Calculated properties

Ba4AlFeNb2O12 in #38 by DFT (PBE) → magnetization M 0.25 μB per atom
GaBN2 in #160 by GW (G0W0 from PBE) → computed band gap E_g 4.09 eV
Ru4GeSi3 in #146 by PET-MAD-S 1.6+D3(BJ) (machine-learned potential) → B_0 166 GPa
SnSiC2 in #156, under biaxial strain of -0.75% in the (0001) plane by RPBE+D3 → elastic strain energy 2.016 meV atom⁻¹, mean in-plane normal stress in the tension-positive convention -3.095 GPa
B2 FeCo in Pm-3m by EAM (force field) → cell volume per atom 11.4 Å3/atom; vs measured: volume = 11.66 Å³/atom (diffraction)
InGaSeTe in #187, +3.6% uniaxial deformation along [11-20], cell otherwise fixed by PBE+D3(BJ) → mean nearest-neighbour distance 2.655 Å, minimum distance from Se to its nearest neighbors 2.562 Å, longest Se–X distance (X = first-shell neighbor) 2.598 Å
NaCsGeCl6 in F-43m, +1.6% biaxial strain in the (110) plane, other dimensions held by HSE06@PBE → computed band gap E_g 2.80 eV
BaPbTi2O6 in #25 by DFT (PBE) (remark: doubtful) → cell parameter along the c axis 4.550 Å